{"formula": "Sr2Cu2Cr2TeS5", "sg": "Pm, #6", "case": "cell parameters taken from Ba2Cu2Cr2TeS5", "xc": "HSEsol", "calculated electronic band gap [eV]": 1.1}
{"formula": "Cd3Y4Fe2", "sg": "P2/m, #10", "xc": "DFT (PBEsol)", "calculated electronic band gap [eV]": 0.0}
{"formula": "Ta2S5", "sg": "C2/c, #15", "xc": "TPSS", "calculated electronic band gap [eV]": 0.5}
{"formula": "VZnGa", "sg": "P63/mmc", "xc": "PBEsol+D3(BJ)-ATM", "calculated electronic band gap [eV]": 0.0}
{"formula": "C10H4F2O2S", "sg": "Pnma, #62", "xc": "TASK", "calculated electronic band gap [eV]": 4.2}
{"formula": "KSnH", "sg": "P21/m, #11", "xc": "DFT (PBEsol)", "calculated electronic band gap [eV]": 0.4}
{"formula": "CdV2Se4", "sg": "C2/m, #12", "xc": "DFT (r2SCAN)", "calculated electronic band gap [eV]": 0.0}
{"formula": "Na2PbF2I4", "sg": "I4/mmm, #139", "xc": "r2SCANh", "calculated electronic band gap [eV]": 1.1}
{"formula": "Ge2Si5C", "sg": "P3m1, #156", "case": "under 3 GPa pressure", "xc": "DFT (r2SCAN)", "calculated electronic band gap [eV]": 0.0}
{"formula": "UGa3", "sg": "Pm-3m, #221", "measured": "band gap = 0 eV (a metal, no gap)", "xc": "r2SCAN+SOC", "calculated electronic band gap [eV]": 0.0}
{"formula": "Nb2Re2S7Te", "sg": "Pm", "xc": "r2SCAN+D3(BJ)", "calculated electronic band gap [eV]": 0.6}
{"formula": "V5Tl", "sg": "Cmmm, #65", "xc": "hybrid DFT (HSE06)", "calculated electronic band gap [eV]": 0.0}
{"formula": "Cu2ScAlSe4", "sg": "Aem2, #39", "xc": "hybrid DFT (HSE06)", "calculated electronic band gap [eV]": 1.2}
{"formula": "Y2Zr2BiSb", "sg": "Cmcm, #63", "xc": "optB88-vdW", "calculated electronic band gap [eV]": 0.0}
{"formula": "Pd6Co", "sg": "C2/m, #12", "case": "cell parameters taken from Pd6Pt", "xc": "DFT (r2SCAN)", "calculated electronic band gap [eV]": 0.0}
{"formula": "Cd2Pb3Sn3S8", "sg": "Pmm2, #25", "case": "uniaxial strain ε = +1% along [100]", "xc": "SOGGA", "calculated electronic band gap [eV]": 0.0}
{"formula": "AuGe4GaSb4", "sg": "P2, #3", "case": "under 3 GPa pressure", "xc": "optPBE-vdW", "calculated electronic band gap [eV]": 0.0}
{"formula": "ZnTlN3O6", "sg": "R3, #146", "xc": "DFT (PBEsol)", "calculated electronic band gap [eV]": 1.9}
{"formula": "RbLiAgF6", "sg": "P-31c, #163", "xc": "DFT-LDA", "calculated electronic band gap [eV]": 0.0}
{"formula": "cubic Laves phase NbCr2", "case": "uniaxial strain ε = +2% along [110]", "xc": "PBEsol+DMFT", "calculated electronic band gap [eV]": 0.0}
{"formula": "CaMn2O5", "sg": "Pmmn, #59", "case": "uniaxial strain ε = +2% along [001]", "xc": "PBEsol+DMFT", "calculated electronic band gap [eV]": 1.5}
{"formula": "TaNb3As2N2", "sg": "Cm", "case": "at 3 GPa", "xc": "HSEsol", "calculated electronic band gap [eV]": 0.0}
{"formula": "Cs3AlF6", "sg": "I4/m", "xc": "evGW@r2SCAN", "calculated electronic band gap [eV]": 11.0}
{"formula": "TlSe-type InGaSe2", "sg": "I4/mcm, #140", "case": "initial symmetry P4/ncc", "xc": "hybrid DFT (HSE06)", "calculated electronic band gap [eV]": 0.0}
{"formula": "Lu2BiO2", "sg": "I4/mmm, #139", "measured": "band gap = 0 eV (ThCr2Si2 type, a metal, no gap)", "xc": "HSEsol", "calculated electronic band gap [eV]": 0.0}
{"formula": "Co2Ni3Pt3Al4", "sg": "Pm", "case": "at 15 GPa", "xc": "DFT (r2SCAN)", "calculated electronic band gap [eV]": 0.0}
{"formula": "Fe4MnGa5", "sg": "P4/mmm, #123", "xc": "DFT (r2SCAN)", "calculated electronic band gap [eV]": 0.0}
{"formula": "KPrS2", "sg": "R-3m", "case": "+0.8% biaxial strain in the (0001) plane", "xc": "DFT (PBEsol)", "calculated electronic band gap [eV]": 0.0}
{"formula": "Ru2SiGe", "sg": "P21, #4", "case": "cell parameters taken from Fe2SiGe", "measured": "unstrained RuSi0.5Ge0.5 (alloy, P213): band gap = 0.2 eV (electrical transport)", "xc": "GW (G₀W₀@r2SCAN)", "remark": "doubtful", "calculated electronic band gap [eV]": 0.2}
{"formula": "Na2Nb2Se3S", "sg": "P3m1, #156", "xc": "PBEsol+DMFT", "calculated electronic band gap [eV]": 0.7}
{"formula": "MgHg2Zn2Se5", "sg": "I-4m2, #119", "xc": "evGW0@r2SCAN", "calculated electronic band gap [eV]": 1.4}
{"formula": "Hf3S4Te2", "sg": "P3m1, #156", "xc": "optB88-vdW", "calculated electronic band gap [eV]": 0.0}